{"formula": "Ca2Cd2AsS2Cl", "sg": "Imm2", "xc": "GGA-PBEsol", "electron effective mass [m_0]": 0.16}
{"formula": "tetragonal CrFe2ScN", "sg": "P4/mmm", "xc": "GGA-PBEsol", "remark": "doubtful: the cell isn't fully relaxed", "E_form [eV atom⁻¹]": -0.34}
{"formula": "trigonal Mo4W5", "sg": "P-3m1", "xc": "EAM (force field)", "mean atomic volume [Å^3/atom]": 15.9}
{"formula": "orthorhombic ordered TaZr0.5Ti0.5N2", "sg": "Cmmm", "xc": "r²SCAN", "remark": "doubtful: the k-mesh, or the interpolation on it, may be too coarse", "D(E) averaged from about 0.2 eV below to about 0.2 eV above E_F [states/eV per atom]": 0.379}
{"formula": "monoclinic SnSi4Ge2C", "sg": "Pm", "case": "-1% equibiaxial strain in (001)", "xc": "AM05", "computed band gap [eV]": 0.00}
{"formula": "hexagonal Ni3Ge", "sg": "P63/mmc", "xc": "GGA-PBEsol", "bulk resistivity at room temperature [μΩ-cm]": 12.4}
{"formula": "CaLaAuNi", "sg": "Amm2", "xc": "PET-OMat-S (machine-learned potential)", "lowest q = 0 optical phonon frequency ν_opt (minus sign if imaginary) [cm-1]": 80.31}
{"formula": "orthorhombic ordered Hg0.75Zn0.25Se0.5Te0.5", "sg": "Amm2", "xc": "r2SCAN+rVV10", "computed band gap [eV]": 0.00}
{"formula": "Al5InAs6", "sg": "P-31m", "case": "-1% uniaxial strain along [1-100]", "xc": "PET-OMat-S (machine-learned potential)", "energy difference ΔE with respect to the unstrained lattice [meV/atom]": 0.465, "uniaxial tensile stress (negative in compression) [GPa]": -0.751}
{"formula": "tetragonal ordered Mg0.4Hg0.4Zn0.2S", "sg": "I-4m2", "xc": "r²SCAN", "mean atomic volume [Å^3/atom]": 23.3}
{"formula": "rhombohedral strontium hafnate (SrHfO3)", "sg": "R-3", "expt.": "SrHfO3 (cubic perovskite, Pm-3m): band gap = 6.1 eV", "xc": "HSE", "computed band gap [eV]": 6.22}
{"formula": "PbPtO4", "sg": "P2/m", "xc": "MACE-MPA-0 (machine-learned potential)", "lowest q = 0 optical phonon frequency ν_opt (minus sign if imaginary) [cm-1]": 105.4}
{"formula": "AgIn2Sn", "sg": "P4mm", "xc": "HSE", "D(E) averaged from about 0.2 eV below to about 0.2 eV above E_F [states/eV per atom]": 0.348, "Hill-averaged shear modulus G_H [GPa]": 8.41, "Hill Young's modulus E_H [GPa]": 23.83, "c11 [GPa]": 54.89, "c12 [GPa]": 49.41, "c13 [GPa]": 39.68}
{"formula": "CaRu2Sb2", "sg": "I4/mmm", "xc": "HSEsol", "computed band gap [eV]": 0.00}
{"formula": "CdSnSe2", "sg": "P4/mmm", "xc": "HSE", "remark": "without LO-TO splitting", "highest-frequency Γ mode without LO–TO splitting [cm-1]": 118}
{"formula": "α-quartz SiO2", "sg": "P3221", "case": "+1.5% uniaxial strain along [0001], other dimensions held", "expt.": "unstrained SiO2 (P42/mnm): optical gap = 8.75 eV (single crystal, 290 K, optical absorption threshold)", "xc": "DFT-LDA", "computed smallest valence-to-conduction band gap at the same k-point [eV]": 6.095}
{"formula": "tetragonal V3TiRh2", "sg": "P4mm", "xc": "r²SCAN", "lowest q = 0 optical phonon frequency ν_opt (minus sign if imaginary) [cm-1]": 91.86}
{"formula": "cubic Cs2LiAlCl6", "sg": "Fm-3m", "case": "under 0.5 GPa", "xc": "HSE", "computed smallest valence-to-conduction band gap at the same k-point [eV]": 5.336}
{"formula": "CuGa3P2Se2", "sg": "P-4m2", "xc": "r2SCANh", "computed smallest valence-to-conduction band gap at the same k-point [eV]": 1.447}
{"formula": "monoclinic Al2In2NP3", "sg": "Cm", "xc": "GGA-PBEsol", "E_form [eV atom⁻¹]": -0.31}
{"formula": "tetragonal Al6As5Sb", "sg": "P-4m2", "case": "under 3 GPa", "xc": "GFN1-xTB (tight binding)", "mean atomic volume [Å^3/atom]": 21.4}
{"formula": "rhombohedral AuAgF6", "sg": "R-3", "xc": "GGA-PBEsol", "remark": "doubtful: two programs disagree under PBEsol", "mean atomic volume [Å^3/atom]": 16.8}
{"formula": "TiZnGa", "sg": "P-6m2", "xc": "r²SCAN", "ρλ figure of merit for basal-plane transport [10⁻¹⁶ Ω m²]": 45.76, "ρλ figure of merit for c-axis transport [10⁻¹⁶ Ω m²]": 9.081}
{"formula": "CsCl-type CoSi", "sg": "Pm-3m", "xc": "HSE", "mean atomic volume [Å^3/atom]": 10.5}